In experiments on LuPO4 (I41/amd) at ambient pressure, the optical gap is 8.6 eV (host exciton creation energy). With DD-RSH-CAM+SOC, we obtain for xenotime-type LuPO4 (at 8 GPa) a theoretical band gap of 10.6 eV.
With HSE06, we obtain for tetragonal HfTiPd in #129 a formation energy of -0.5 eV/atom.
Calculations on monoclinic Rb2CaThO4 in #10 (+2.4% isotropic strain within the (010) plane) with MS1 yield a theoretical band gap of 3.5 eV.
Calculations on tetragonal ZnIn2GeN4 in #121 with HISS yield a theoretical smallest direct gap of 2.451 eV.
Calculations on orthorhombic BaCaMgTe3 in #63 (ε_biax = +3% in the (100) plane, all other strains zero) with r²SCAN yield a lowest optical phonon at the zone centre (negative if imaginary) of 26.96 cm⁻¹, a mean electronic relative permittivity of 5.464 and a long-wavelength refractive index (mean over directions) of 2.338.
Calculations on trigonal Ti3TaC2As2 in #156 with PBEsol+SOC (remark: doubtful: it includes the strain energy of another functional's geometry) yield a formation energy of -0.9 eV/atom.
Calculations on rhombohedral ordered Cd0.2Zn0.8S0.6Se0.4 in #160 with PBEsol yield an elastic constant C13 of 42.56 GPa, an elastic constant C33 of 130.8 GPa, an elastic constant C44 of 22.52 GPa, a Poisson's ratio (Hill average) of 0.323, a longitudinal speed of sound in a polycrystal of 4.624 km/s and a transverse speed of sound in a polycrystal of 2.366 km/s.
Calculations on hexagonal LiSr2CuBi2 in #187 with PET-MAD-S 1.6 (machine-learned potential) (remark: without LO-TO splitting) yield a highest zone-center phonon frequency of 373 cm-1.
With OFR2, we obtain for tetragonal YIrNiP2 in #119 a density of states within about 0.2 eV of the Fermi level of 0.643 states/eV per atom.
With LDA, we obtain for tetragonal Cs2MgTiTe4 in #121 (remark: doubtful: it includes the strain energy of another functional's geometry) a formation energy of -0.9 eV/atom.
With PBEsol, we obtain for monoclinic IrSnTe4 in #12 (+4.5% [001] uniaxial strain) a volume of 27 Å³/atom.
With MACE-MPA-0 (machine-learned potential), we obtain for monoclinic RbNaCdO2 in #12 (remark: without LO-TO splitting) a highest zone-center phonon frequency of 432 cm-1.